Task: estimate the r²SCAN result for MgTiNi2Sn2 (R3m).
Answer: Fermi-level DOS projected onto Ti 3d orbitals (per eV per Ti atom) 1.22, Fermi-level DOS projected onto Ni 3d orbitals (per eV per Ni atom) 0.49, Fermi-level DOS projected onto Sn 5s orbitals (per eV per Sn atom) 0.029 and Fermi-level DOS projected onto Sn 5p orbitals (per eV per Sn atom) 0.70

Task: estimate the r²SCAN result for Ho11In6Si4 (I4/mmm).
Answer: single-crystal elastic constant C11 140 GPa, single-crystal elastic constant C12 48.1 GPa, single-crystal elastic constant C13 38.6 GPa, single-crystal elastic constant C33 129 GPa, single-crystal elastic constant C44 41.3 GPa and single-crystal elastic constant C66 53.2 GPa

Q: What does r²SCAN give for Ti6CuGa5 (Cmmm)?
A: The occupation n_4p per Ga atom is 2.5 and the normalized first moment of the occupied Ga 4p projected density of states about EF is -3.13 eV.

Task: estimate the r²SCAN result for Ag₂BrF₂ (Immm).
Answer: intensity reflection coefficient at 450 nm 27 %, intensity reflection coefficient at 550 nm 50 %, intensity reflection coefficient at 633 nm 56 % and intensity reflection coefficient at 650 nm 56 %

Task: estimate the GW (G0W0@HSE06) result for Nb2Ru3Si2 (R3m).
Answer: calculated lowest direct bandgap 0.90 eV, quasiparticle renormalization factor Z at the VBM 0.78, renormalisation factor Z at the conduction-band minimum 0.78, calculated band gap with SOC 0.38 eV and calculated smallest direct gap including spin–orbit coupling (SOC) 0.90 eV

Task: estimate the r²SCAN result for ScZrAl₂ (Pmmm).
Answer: Fermi-level DOS projected onto Sc 3d orbitals (per eV per Sc atom) 0.96, Fermi-level DOS projected onto Zr 4d orbitals (per eV per Zr atom) 0.96 and Fermi-level DOS projected onto Al 3p orbitals (per eV per Al atom) 0.27

Q: What does r²SCAN+U give for MgMnAu₂O₆ (C2/c)?
A: The me* at 2° from [101] is 2.0 m0, the electron m* at 23° relative to the c axis is 3.8 m0 and the electron mass parallel to the b-axis is 11 m0.

Q: What does r²SCAN give for ScRh₃ (I4/mmm)?
A: The mean atomic volume is 14.8 A^3/atom.
Experimentally, ScRh3 (Pm-3m) has a volume of 14.83 Å³/atom (diffraction).

Task: estimate the r²SCAN result for TaNb₅Ru₆ (Cmmm).
Answer: wavelength of the dip in reflectivity 550 nm and dip reflectance 54 %

Task: estimate the r²SCAN result for RuIr₂Ga₄ (I4/mmm).
Answer: bulk elastic modulus 197 GPa

Task: estimate the r²SCAN + spin-orbit coupling result for BaMgVF6 (P-31c).
Answer: MAE/V 0.018 MJ/m³, MCA energy 0.016 meV per magnetic atom and magnetic polarization J (spin only) 0.25 T

Task: estimate the r²SCAN result for Ag₂AlSn (P4/mmm).
Answer: intensity reflection coefficient at 450 nm 79 %, intensity reflection coefficient at 550 nm 75 %, intensity reflection coefficient at 633 nm 76 % and intensity reflection coefficient at 650 nm 76 %